Calculated properties

Measurements on FeS2 (marcasite, Pnnm) find a = 4.447, b = 5.429, c = 3.385 Å (single crystal, 160 K, Pnnm setting, single-crystal X-ray diffraction, on the paper's own axes). Measurements on unstrained FeS2 (marcasite, Pnnm) find a density of 4.9 g/cm³ (mineral specific gravity). PBE predicts that marcasite iron disulphide (No. 58) (-1% isotropic strain within the (001) plane) has a unit-cell edge length a of 4.392 Å, a b-axis length of 5.357 Å, a c of 3.407 Å, a ρ_calc of 4.970 g/cc, an average nearest-neighbor distance of 2.208 Å and a minimum first-shell distance around S of 2.208 Å. MACE-MPA-0 (machine-learned potential) predicts that SnPbAu4P4 (No. 38) (-1.5% isotropic strain within the (001) plane) has an average volume per atom of 21 Å³ per atom. LDA predicts that Mo3TiS4Se4 (No. 25) (+3% (010) biaxial strain, out-of-plane dimension fixed) has a calculated electronic band gap of 0.0 eV. optB88-vdW predicts that Al2ZnSiO6 (No. 164) has a hole effective mass (harmonic mean over directions) of 1.406 mₑ. rVV10 predicts that ZnGe2SnO5 (No. 156) has a ΔHf of -1.3 eV/atom. PBE gives ordered Hf0.25Ti0.75C (No. 12) an average volume per atom of 11 Å³ per atom. SevenNet-0 (machine-learned potential) gives InNaO (P4/mmm) a bulk modulus K of 43 GPa. LDA predicts that magnesium metagermanate ilmenite has a hole effective mass (harmonic mean over directions) of 1.905 mₑ. revPBE gives Ti2TaBa3O9 (No. 123) (-4.5% axial strain along [100] at fixed cross-section) (remark: doubtful) a D(E) averaged from about 0.4 eV below to about 0.4 eV above EF of 0.186 states/eV per atom. In the lab, unstrained Ge2Sb2Te5 (amorphous) shows an optical gap of 0.7 eV (Tauc gap, r = 2, approximate, Tauc plot). LAK gives GST-225 (No. 8) (+2.4% isotropic strain within the (100) plane) a calculated electronic band gap of 0.0 eV. Measurements on Cu2CdGeSe4 (I-42m) find a band gap of 1.29 eV (300 K). HSE03 gives copper cadmium germanium selenide (No. 121) a calculated electronic band gap of 0.5 eV. PBE gives TiSiC2 (No. 156) (pressure: 12 GPa) an average volume per atom of 11 Å³ per atom. Experiment gives unstrained CdSnO3 (Pnma) a band gap of 3.0 eV (powder). HSE06@PBE gives cadmium metastannate (No. 8) (+2% (100) biaxial strain, out-of-plane dimension fixed) a calculated electronic band gap of 1.6 eV. PET-OMat-S (machine-learned potential) predicts that 6H-rubidium magnesium trifluoride (-1.2% isotropic strain within the (0001) plane) has an average volume per atom of 14 Å³ per atom. Measurements on ZrTe (P-6m2) find a volume of 23.68 Å³/atom (diffraction). optB86b-vdW predicts that WC-type zirconium monotelluride has an average volume per atom of 24 Å³ per atom. r2SCAN predicts that Mo4Ti8CN3 (No. 164) (pressure: 4 GPa) has a D(E) averaged from about 0.4 eV below to about 0.4 eV above EF of 0.816 states/eV per atom.